First-principles data

HISS gives VNbO5 (010) (P2_1/m) (slab thickness = 3.7 Å) a calculated smallest direct gap of 4.631 eV.
hybrid DFT (HSE06) predicts that GaIn3PAs3 (P3m1) has a calculated smallest direct gap of 0.523 eV.
r2SCAN+D3(BJ) predicts that a sheet of Zr3TiS8 (R-3m) (1 layer) has a calculated smallest direct gap of 1.018 eV.
DFT (LDA) predicts that a (001) film of NaP (about 10 Å thick) has a calculated smallest direct gap of 1.089 eV.
HSE03 gives ordered Mg0.4Cd0.6Te (100) (C2) (slab thickness = 15.3 Å) a calculated smallest direct gap of 1.593 eV. Measurements on Mg0.4Cd0.6Te (alloy, F-43m) find a band gap of 2.35 eV (film, 5 K).
hybrid DFT (HSE06) predicts that ordered GeS0.5Te0.5 (110) (P2_1/m) (slab thickness = 16.4 Å) has a calculated smallest direct gap of 1.048 eV.
DFT (LDA) gives BiSrO2Br (010) (P2_1/m) (slab thickness = 4.2 Å) a calculated smallest direct gap of 3.135 eV.
HSE06+D3(BJ) predicts that a two-dimensional structure of Ti2ZrSe6 (C2/m) (2 layers thick) (remark: doubtful) has a calculated smallest direct gap of 0.516 eV.
HSE12 gives a two-dimensional structure of AsSeCl (C2/m) (3 layers thick) a calculated smallest direct gap of 2.020 eV and a hole mass (harmonic mean over directions) of 0.688 m_e.
DFT (LDA) gives a two-dimensional structure of 2H-WS2 (P6_3/mmc) (4 layers thick) a calculated smallest direct gap of 1.763 eV. Experimentally, WS2 (P63/mmc) has a smallest direct gap of 1.97 eV (roughly, as the A exciton's energy, at an unstated temperature, by spectroscopic ellipsometry, on exfoliated multilayer flakes).
WC predicts that PtLaAs (110) (I4_1md) (slab thickness = 7.4 Å) (remark: doubtful: the gap is so narrow that the bands may be crossed or inverted) has a calculated smallest direct gap of 0.120 eV.
HSE12s gives hexagonal YH3O3 a calculated smallest direct gap of 5.915 eV.
HSEsol gives the (10-10) surface of BaO (P63/mmc) (3.9 Å film) a calculated smallest direct gap of 2.933 eV. When bulk BaO (NaCl type, Fm-3m) is measured, the smallest direct gap is 3.98 eV (single crystal, 2 K, direct gap at X point).
HSE06+D3(BJ) gives ordered WS1.5Te0.5 (C2/m) a calculated smallest direct gap of 1.831 eV and a hole mass (harmonic mean over directions) of 0.731 m_e.
HISS gives a two-dimensional structure of ordered MoSe0.5Te1.5 (Cm) (2 layers thick) a calculated smallest direct gap of 1.294 eV and a hole mass (harmonic mean over directions) of 0.568 m_e.
hybrid DFT (HSE06) predicts that Ga3AlP3As (Pmm2) has a calculated smallest direct gap of 2.172 eV.
BLYP gives HgNa2K2As2 (11-20) (R-3m) (slab thickness = 8.0 Å) a calculated smallest direct gap of 0.362 eV.
hybrid DFT (HSE06) predicts that ordered PbS0.4Se0.6 (100) (Immm) (slab thickness = 8.5 Å) has a calculated smallest direct gap of 1.756 eV.
HISS gives the (010) surface of Bi3AsS3 (P21/m) (4.1 Å film) a calculated smallest direct gap of 1.631 eV.
DFT (LDA) predicts that the (100) surface of Ga3N2P (Imm2) (6.8 Å film) has a calculated smallest direct gap of 1.607 eV.
DFT-PBEsol predicts that the (11-20) surface of SrUO4 (R-3m) (7.8 Å film) has a calculated smallest direct gap of 1.994 eV.
DFT-PBEsol predicts that Sc2KRbAs2O (100) (I4mm) (slab thickness = 8.7 Å) (remark: doubtful: the gap is so narrow that the bands may be crossed or inverted) has a calculated smallest direct gap of 0.109 eV.
DFT (r2SCAN) gives the (100) surface of BeHgS2 (Pna21) (6.4 Å film) a calculated smallest direct gap of 2.381 eV.
hybrid DFT (HSE06) gives Ca2RbCl5 (100) (Immm) (slab thickness = 4.2 Å) a calculated smallest direct gap of 5.917 eV.
hybrid DFT (HSE06) predicts that SnRhTe (100) (P2_1/c) (slab thickness = 11.8 Å) has a calculated smallest direct gap of 0.564 eV.
HSE12s gives the (11-20) surface of KCaBiI6 (P312) (3.9 Å film) a calculated smallest direct gap of 2.892 eV.
HISS predicts that a sheet of H4NI (P4/nmm) (2 layers) has a calculated smallest direct gap of 5.541 eV.
HISS+SOC gives a two-dimensional structure of Li2SeI6 (R-3) (3 layers thick) a calculated smallest direct gap of 2.446 eV.
HSE03 predicts that a two-dimensional structure of Sb2SSe2 (R3m) (1L nanosheet) has a calculated smallest direct gap of 1.300 eV. Measurements on Sb2SSe2 (alloy, Pnma) find a band gap of 1.25 eV (nanostructure, optical absorption).
mTASK predicts that Al3InP3As (Cm) has a calculated smallest direct gap of 2.921 eV.
DFT (LDA) predicts that ordered Cs0.4Li0.6I (010) (C2/m) (slab thickness = 7.0 Å) has a calculated smallest direct gap of 3.501 eV.
r2SCAN+D3(BJ)-ATM predicts that the (110) surface of chalcopyrite CuBSe2 (I-42d) (3.7 Å film) has a calculated smallest direct gap of 2.272 eV.